Cu2BiMnSe4 in I-42m, tetragonal, at the lattice parameters of Cu2InMnSe4
functional: AM05
density of states within about 0.2 eV of the Fermi energy: 0.357 states/eV per atom
spin polarization near the Fermi level: 86.75 %
maximum site-projected spin moment: 3.632 Bohr magnetons

WCo4Ga3 in P4/mmm, tetragonal
functional: HSE06
mean atomic volume: 12 Å³/atom

Pt3In in I4/mmm, tetragonal
functional: r2SCAN+SOC
density of states within about 0.2 eV of the Fermi energy: 0.771 states/eV per atom
mean Fermi velocity ⟨vF⟩: 3.286 10⁵ m/s

Sc4ZrAu in P4/mmm
functional: HSE06
min. optical phonon freq. at Γ (imag. as negative): 50.88 cm^-1

UCr4C4 in I4/m, tetragonal
functional: r²SCAN
computed Eg: 0.0 eV

K2MoOCl5 in I4mm, -3% uniaxial strain along [100]
functional: WC
maximum site-projected spin moment: 0.815 Bohr magnetons

TiWN2 in P3m1, +0.8% uniaxial strain along [1-100]
functional: PBEsol
computed Eg: 0.0 eV

Ta5VCr2 in I4/mmm, +3% biaxial strain in the (110) plane
functional: PBEsol
computed Eg: 0.0 eV

CoPd2Zn in P4mm, tetragonal, +1.5% (001) biaxial strain
functional: r2SCAN+SOC
remark: doubtful: the run may have ended in a false, metastable or unconverged electronic or spin state
density of states within about 0.2 eV of the Fermi energy: 0.775 states/eV per atom
maximum site-projected spin moment: 1.910 Bohr magnetons
largest single-atom μ_orb (magnitude): 0.097 Bohr magnetons

Ca2IrO4 in I4/mmm, tetragonal
functional: SevenNet-l3i5 (machine-learned potential)
polycrystalline shear modulus in the Voigt-Reuss-Hill approximation: 52.57 GPa
VRH-averaged elastic modulus E: 141.5 GPa
elastic tensor component C11: 264.6 GPa
elastic tensor component C12: 93.68 GPa
elastic tensor component C13: 97.46 GPa
elastic tensor component C33: 273.1 GPa

In5BAs4Sb2 in P3m1, trigonal
functional: SG4
ΔEf: 0.2 eV/atom

BI3 in P6_3/m, hexagonal
functional: rev-vdW-DF2
remark: doubtful: two programs disagree under rev-vdW-DF2
mean atomic volume: 39 Å³/atom
experimental value: volume = 38.48 Å³/atom (diffraction)

TiV3Si2C6 in P3m1, trigonal
functional: r2SCAN+rVV10
remark: doubtful: the average over energy may be far from the value at the Fermi level itself, and can even change the other way
density of states within about 0.4 eV of the Fermi energy: 0.369 states/eV per atom

TiRuCu in Cmcm, orthorhombic
functional: PBEsol
computed Eg: 0.0 eV

Rh3VAs4 in Pm, monoclinic
functional: r²SCAN
remark: doubtful: two programs disagree under PBEsol
density of states within about 0.2 eV of the Fermi energy: 0.385 states/eV per atom

Ba2IrNiZn6 in R-3m, rhombohedral, ε_[1-100] = +2%, uniaxial
functional: PBEsol
density of states within about 0.2 eV of the Fermi energy: 0.462 states/eV per atom
strain energy per atom: 1.035 meV atom⁻¹
σ (uniaxial, tension positive): 0.756 GPa